DFT results

Cr2WMoN4 (#25), +1.5% biaxial strain in the (001) plane
functional: PBEsol
D(E) averaged from about 0.2 eV below to about 0.2 eV above E_F: 0.604 states/eV per atom
spin polarisation near the Fermi level: 15.69 %
maximum site-projected spin moment: 1.266 μB
ΔE vs. the undeformed cell: 9.147 meV atom⁻¹
half-trace of the in-plane stress tensor (compression negative): 10.73 GPa

Cu2HgGeTe4 (#121), at 4 GPa
functional: PBEsol
atomic volume: 26.4 Å³ per atom

SnCdO2 (P4mm), on the lattice of SnZnO2
functional: PBE+D3(BJ)
m_e*: 0.34 m_0

cubic BaCl2 (Fm-3m)
functional: PBE
polycrystalline shear modulus in the Voigt-Reuss-Hill approximation: 11.60 GPa
polycrystalline Young's modulus (Hill): 30.73 GPa
elastic stiffness constant C11: 50.90 GPa
elastic stiffness constant C12: 18.37 GPa
elastic stiffness constant C44: 9.23 GPa

KAgBr2 (#164), -0.75% biaxial strain in the (0001) plane
functional: HSE06@PBE
calculated direct gap E_g,dir: 3.694 eV

HfTa3Si4 (#51), at 6 GPa
functional: PBEsol
D(E) averaged from about 0.4 eV below to about 0.4 eV above E_F: 0.401 states/eV per atom

Sc3SnN (Pm-3m)
functional: PBEsol
ρ_calc: 5.185 g/cm^3
average nearest-neighbor distance ⟨d_NN⟩: 2.387 Å
a-axis length: 4.409 Å
mean bond length between the N site and its 6 nearest neighbours: 2.204 Å

RuIr3Ni2Si3 (P3m1)
functional: MACE-MPA-0 (machine-learned potential)
polycrystalline shear modulus in the Voigt-Reuss-Hill approximation: 36.81 GPa
polycrystalline Young's modulus (Hill): 103.7 GPa
elastic stiffness constant C11: 260.1 GPa
elastic stiffness constant C12: 186.7 GPa
elastic stiffness constant C13: 159.1 GPa
elastic stiffness constant C33: 205.7 GPa

Co2Ni3Si10 (#71), +1% biaxial strain in the (001) plane
functional: PBEsol
atomic volume: 12.9 Å³ per atom

HfPtSiP (#129)
functional: r2SCAN
calculated electronic band gap: 0.00 eV

In2GaP3 (#156)
functional: PBEsol+D3
calculated direct gap E_g,dir: 0.619 eV

SnSSe, nanosheet, on the lattice of WSSe
functional: PBE
D(E) averaged from about 0.2 eV below to about 0.2 eV above E_F: 0.250 states/eV per atom

Sc2Ge2Se5 (#164)
functional: B3LYP
calculated direct gap E_g,dir: 1.795 eV

LaGaSc2O6 (#146)
functional: PBE
atomic volume: 12.3 Å³ per atom

Ta3Mo3ZnGe (#146), +0.8% uniaxial strain along [0001]
functional: PET-OMAD-S (machine-learned potential)
atomic volume: 15.7 Å³ per atom

silica (#1), +1% biaxial strain in the (001) plane
functional: Tersoff (force field)
atomic volume: 18.8 Å³ per atom
experimental value: unstrained SiO2 (P1): volume = 14.74 Å³/atom (diffraction)

ZnWO4 (P2/c), +0.75% uniaxial strain along [100]
functional: GLLB-SC
calculated direct gap E_g,dir: 4.820 eV

NiZrO3 (#148)
functional: SevenNet-0 (machine-learned potential)
remark: without LO-TO splitting
highest-frequency Γ mode without LO–TO splitting: 617 cm^-1

C16 Zr2Fe, +3.38% shear strain between [001] and [110]
functional: r2SCAN
average nearest-neighbor distance ⟨d_NN⟩: 2.671 Å
d_min(Fe–first shell): 2.657 Å
distance from Fe to its farthest first-shell neighbor: 2.875 Å

ordered GaTe0.125Se0.875 (#156), +1.5% uniaxial strain along [11-20], other dimensions held
functional: HSE06@PBE
calculated electronic band gap: 1.10 eV

Li2PbTiO4 (I-4m2), at 2 GPa
functional: PBE
calculated electronic band gap: 0.33 eV

Nb4TaVC2N4 (#8), +2% uniaxial strain along [100]
functional: r2SCAN
D(E) averaged from about 0.4 eV below to about 0.4 eV above E_F: 0.477 states/eV per atom
ΔE vs. the undeformed cell: 5.755 meV atom⁻¹
uniaxial normal stress (compression negative): 8.672 GPa

CoAuCu (#156), at 7.5 GPa
functional: PBEsol
atomic volume: 12.8 Å³ per atom

TaWS4 (#187)
functional: rev-vdW-DF2
atomic volume: 18.6 Å³ per atom

HfZrAs2P2 (#6), +2.4% uniaxial strain along [100]
functional: PBEsol
D(E) averaged from about 0.4 eV below to about 0.4 eV above E_F: 0.167 states/eV per atom

Na2MgF4 (#139)
functional: PBE+D3(BJ)
formation energy from the elements: -3.09 eV per atom

ordered Mo0.5W0.5S2, nanosheet
functional: r2SCAN
E_vac − E_CBM: 4.26 eV

bismuth antimonide (#160), +3% biaxial strain in the (11-20) plane
functional: PET-OMat-S (machine-learned potential)
remark: without LO-TO splitting
highest-frequency Γ mode without LO–TO splitting: 108 cm^-1

Co3Cu2 (P3m1)
functional: PBE
net magnetization: 0.95 μ_B/atom

HfPtS4 (#10), -0.8% biaxial strain in the (001) plane
functional: MACE-MPA-0+D3(BJ) (machine-learned potential)
ΔE vs. the undeformed cell: 0.936 meV atom⁻¹
half-trace of the in-plane stress tensor (compression negative): -0.950 GPa

BiInS2Te (#44)
functional: PBE
remark: without LO-TO splitting
highest-frequency Γ mode without LO–TO splitting: 299 cm^-1

CuAu-ordered GaP0.5As0.5, -0.5% biaxial strain in the (001) plane
functional: GFN1-xTB (tight binding)
atomic volume: 23.1 Å³ per atom